DFT results

Calculations on silver niobate (AgNbO₃) (Cmcm) with HSE06 yield a calculated smallest direct gap of 2.42 eV. As measured, AgNbO3 (Pbcm) has a band gap of 2.8 eV (polycrystal, UV-vis absorption). With HSE06, we obtain for beta-rubidium carbonate (Pnma) a calculated smallest direct gap of 5.03 eV. Calculations on CaPt3O6 (Cmmm) with HSE06 yield a calculated smallest direct gap of 1.15 eV, a ρ of 10.24 g/cc and an energy above the lowest-energy combination of other phases of -34 meV atom⁻¹. With HSEsol, we obtain for Cd₂MgTe₄Zn (I4̄) a calculated smallest direct gap of 2.07 eV, a bandgap calculated with spin–orbit coupling (SOC) of 1.77 eV, a ρ of 5.32 g/cc and an energy above the lowest-energy combination of other phases of 7 meV atom⁻¹. Calculations on SbSe2 (C2/m) with HSE06 yield a calculated smallest direct gap of 1.33 eV and a bandgap calculated with spin–orbit coupling (SOC) of 1.17 eV. Calculations on Ba3Ir2O9 (R-3m) with r2SCAN yield a calculated smallest direct gap of 0.79 eV. With HSE06, we obtain for potassium tetraperoxotantalate (K₃Ta(O₂)₄) (I4̄2m) a calculated smallest direct gap of 5.62 eV. With HSE06, we obtain for AgRbS₃Zr (Cmcm) a calculated smallest direct gap of 1.66 eV and a bandgap calculated with spin–orbit coupling (SOC) of 1.65 eV. With HSE06, we obtain for Ag₈B₈C₃₁N₃₂Os (P1) a calculated smallest direct gap of 2.42 eV. Calculations on Al₂As₄Sr₃ (C2/c) with HSE06 yield a calculated smallest direct gap of 1.78 eV. Calculations on silver(III) oxide (Ag₂O₃) (Fdd2) with HSE06 yield a calculated smallest direct gap of 1.96 eV. Calculations on In₃S₆Sc (I4₁/amd) with HSE06 yield a calculated smallest direct gap of 1.90 eV. With r2SCAN, we obtain for Mg2Co3O8 (R-3m) a calculated smallest direct gap of 0.29 eV. Calculations on Li₂S₄SnZn (Pmn2₁) with HSE06 yield a calculated smallest direct gap of 3.02 eV and a bandgap calculated with spin–orbit coupling (SOC) of 3.02 eV. In the lab, Li2S4SnZn (Pc) shows a band gap of 2.87 eV (powder, diffuse reflectance). With HSE06, we obtain for N₃Na₃W (Cc) a calculated smallest direct gap of 2.88 eV. Calculations on C5A3 (pentacalcium trialuminate) with HSE06 yield a calculated smallest direct gap of 6.01 eV, a ρ of 3.05 g/cc and an energy above the lowest-energy combination of other phases of 2 meV atom⁻¹. Experiment gives it a density of 3067 kg/m³ (X-ray density). Calculations on ordered Ga₀.₇₅Al₀.₂₅P (P4̄3m) with HSE06 yield a calculated smallest direct gap of 2.30 eV and a bandgap calculated with spin–orbit coupling (SOC) of 2.25 eV. With HSE06, we obtain for InGaSeS2 (Cmc21) a calculated smallest direct gap of 2.79 eV, a bandgap calculated with spin–orbit coupling (SOC) of 2.62 eV, a ρ of 4.24 g/cc and an energy above the lowest-energy combination of other phases of 6 meV atom⁻¹. Calculations on GePb₄Te₅ (R3̄m) with HSE06 yield a calculated smallest direct gap of 0.97 eV. Calculations on tetragonal yttrium pyrogermanate with HSE06 yield a calculated smallest direct gap of 5.83 eV. Calculations on ZrNF (P21/c) with HSE06 yield a calculated smallest direct gap of 3.76 eV and a bandgap calculated with spin–orbit coupling (SOC) of 3.29 eV. Calculations on Ho2O3 (C2/m) with HSE06 (remark: 4f levels left out) yield a calculated smallest direct gap of 5.84 eV and a bandgap calculated with spin–orbit coupling (SOC) of 5.61 eV. In the lab, Ho2O3 (Ia-3) shows a band gap of 5.3 eV and a band gap of 5.42 eV. With r2SCAN+rVV10, we obtain for Tl2SeS (Fmmm) a calculated smallest direct gap of 0.97 eV. With HSE06, we obtain for ordered SnTe₀.₂₅S₀.₇₅ (Pm) a calculated smallest direct gap of 1.07 eV and a bandgap calculated with spin–orbit coupling (SOC) of 0.66 eV. With HSE06, we obtain for strontium orthotitanate (Sr₂TiO₄) (Pbam) a calculated smallest direct gap of 4.27 eV and a bandgap calculated with spin–orbit coupling (SOC) of 4.27 eV. When Sr2TiO4 (I4/mmm) is measured, the band gap is 3.25 eV (powder, photoelectrochemical photocurrent spectrum). With HSE06, we obtain for Ag₂GeMgO₄ (I4̄) a calculated smallest direct gap of 2.18 eV. With HSE06, we obtain for Cr₄S₈Si (F4̄3m) a calculated smallest direct gap of 1.83 eV. With r2SCAN, we obtain for ScRh2F9 (P321) a calculated smallest direct gap of 1.93 eV. With HSE06, we obtain for CdP₄Si₂Zn (I4̄) a calculated smallest direct gap of 2.11 eV and a bandgap calculated with spin–orbit coupling (SOC) of 2.10 eV. With HSE06, we obtain for Ag₂BaGeS₄ (I4̄2m) a calculated smallest direct gap of 2.17 eV. With HSEsol, we obtain for Ge₇In₁₆PbTe₃₂ (I4̄) a calculated smallest direct gap of 0.97 eV, a ρ of 5.56 g/cc and an energy above the lowest-energy combination of other phases of 98 meV atom⁻¹. Calculations on MnO₅V₂ (Cmcm) with r2SCAN+U yield a calculated smallest direct gap of 1.06 eV.